Computed values

- NaCu₃Fe₄O₁₂ [Im-3]: r²SCAN largest atom-resolved magnetic moment 2.91 Bohr magnetons, net magnetization 0.77 T, unsigned degree of spin polarisation at E_F 17 %, ferromagnetic stabilization energy relative to the lowest competing magnetic order 91 meV per magnetic atom
- KMnI₃ [Pnma]: r2SCAN+U+rVV10 largest atom-resolved magnetic moment 4.61 Bohr magnetons, net magnetization 0.00 T, ferromagnetic stabilization energy relative to the lowest competing magnetic order -19 meV per magnetic atom
- Rb₃RuO₄ [P-1]: r²SCAN largest atom-resolved magnetic moment 1.34 Bohr magnetons, net magnetization 0.00 T, ferromagnetic stabilization energy relative to the lowest competing magnetic order -50 meV per magnetic atom
- KCuCrF6 [P4mm]: r2SCAN+U largest atom-resolved magnetic moment 2.34 Bohr magnetons, net magnetization 0.00 T, ferromagnetic stabilization energy relative to the lowest competing magnetic order -46 meV per magnetic atom
- BaFe₂(PO₄)₂ [P-1]: r²SCAN largest atom-resolved magnetic moment 3.46 Bohr magnetons, net magnetization 0.00 T, ferromagnetic stabilization energy relative to the lowest competing magnetic order -4 meV per magnetic atom [measured: BaFe2(PO4)2 (R-3): ordered moment 5 μB (for Fe, powder neutron diffraction)]
- NaMnPO₄·3H₂O [P3]: r²SCAN largest atom-resolved magnetic moment 4.25 Bohr magnetons, net magnetization 0.00 T, ferromagnetic stabilization energy relative to the lowest competing magnetic order -1 meV per magnetic atom
- Ca₃Mn₃SnGe₂ [P4/nmm]: r2SCAN+rVV10 largest atom-resolved magnetic moment 3.95 Bohr magnetons, net magnetization 0.00 T, ferromagnetic stabilization energy relative to the lowest competing magnetic order -285 meV per magnetic atom
- ScTiSi [P4/nmm]: r²SCAN largest atom-resolved magnetic moment 0.61 Bohr magnetons, net magnetization 0.11 T, unsigned degree of spin polarisation at E_F 39 %, ferromagnetic stabilization energy relative to the lowest competing magnetic order 3 meV per magnetic atom
- PbMoF₆ [R-3]: r2SCAN+U (remark: the magnetic order is undecided) largest atom-resolved magnetic moment 1.12 Bohr magnetons, net magnetization 0.17 T, ferromagnetic stabilization energy relative to the lowest competing magnetic order 0.0 meV per magnetic atom
- CuNiF₄ [P2₁/c]: r²SCAN largest atom-resolved magnetic moment 1.69 Bohr magnetons, net magnetization 0.00 T, ferromagnetic stabilization energy relative to the lowest competing magnetic order -29 meV per magnetic atom
- strontium iron tungstate [P2₁/c]: GGA-PBE largest atom-resolved magnetic moment 3.48 Bohr magnetons, net magnetization 0.37 T, unsigned degree of spin polarisation at E_F 100 %, ferromagnetic stabilization energy relative to the lowest competing magnetic order 71 meV per magnetic atom [measured: ordered moment 3.86 μB (for Fe, 10 K, neutron powder diffraction)]
- manganese(II) chloride [P2/m]: r2SCAN+U largest atom-resolved magnetic moment 4.52 Bohr magnetons, net magnetization 0.56 T, ferromagnetic stabilization energy relative to the lowest competing magnetic order -14 meV per magnetic atom
- Li2NiPtO4 [Imma]: r2SCAN+U largest atom-resolved magnetic moment 1.68 Bohr magnetons, net magnetization 0.00 T, ferromagnetic stabilization energy relative to the lowest competing magnetic order -3 meV per magnetic atom
- EuTcB₄ [Cmmm]: r²SCAN largest atom-resolved magnetic moment 6.42 Bohr magnetons, net magnetization 1.21 T, unsigned degree of spin polarisation at E_F 75 %, ferromagnetic stabilization energy relative to the lowest competing magnetic order 17 meV per magnetic atom
- BaFe₃InO₇ [P312]: r²SCAN largest atom-resolved magnetic moment 3.81 Bohr magnetons, net magnetization 0.00 T, ferromagnetic stabilization energy relative to the lowest competing magnetic order -328 meV per magnetic atom
- NaOsO₃ [R-3c]: r²SCAN largest atom-resolved magnetic moment 1.02 Bohr magnetons, net magnetization 0.00 T, ferromagnetic stabilization energy relative to the lowest competing magnetic order -213.3 meV per magnetic atom [measured: NaOsO3 (Pnma): ordered moment 1 μB (for Os, by neutrons and x-rays)]
- YCo2Ga5 [P4/mmm]: r²SCAN largest atom-resolved magnetic moment 1.19 Bohr magnetons, net magnetization 0.00 T, unsigned degree of spin polarisation at E_F 0.0 %, ferromagnetic stabilization energy relative to the lowest competing magnetic order -28 meV per magnetic atom
- MnFe2P [I-4]: GGA-PBE largest atom-resolved magnetic moment 2.28 Bohr magnetons, net magnetization 1.40 T, unsigned degree of spin polarisation at E_F 24 %, ferromagnetic stabilization energy relative to the lowest competing magnetic order 18 meV per magnetic atom
- Al₂Nb₇O₁₁ [P-3m1]: r²SCAN largest atom-resolved magnetic moment 0.33 Bohr magnetons, unsigned degree of spin polarisation at E_F 0.0 %
- UTc₂C₂ [P-3m1]: r²SCAN (remark: the magnetic order is undecided) largest atom-resolved magnetic moment 1.27 Bohr magnetons, net magnetization 0.30 T, unsigned degree of spin polarisation at E_F 33 %, ferromagnetic stabilization energy relative to the lowest competing magnetic order 2 meV per magnetic atom
- CoMnO₃(OH) [Pm]: r²SCAN largest atom-resolved magnetic moment 2.43 Bohr magnetons, net magnetization 0.00 T, ferromagnetic stabilization energy relative to the lowest competing magnetic order -32 meV per magnetic atom
- Gd₄O₅Se [P-3m1]: r²SCAN largest atom-resolved magnetic moment 6.85 Bohr magnetons, net magnetization 0.00 T, ferromagnetic stabilization energy relative to the lowest competing magnetic order -4 meV per magnetic atom
- CuMn₂O₅(OH) [Pmn2₁]: r2SCAN+rVV10 largest atom-resolved magnetic moment 2.37 Bohr magnetons, net magnetization 0.00 T, ferromagnetic stabilization energy relative to the lowest competing magnetic order -88 meV per magnetic atom
- Y₈Th₃Co₆Cd₂ [Cm]: r²SCAN largest atom-resolved magnetic moment 1.30 Bohr magnetons, net magnetization 0.02 T, unsigned degree of spin polarisation at E_F 1 %, ferromagnetic stabilization energy relative to the lowest competing magnetic order -22 meV per magnetic atom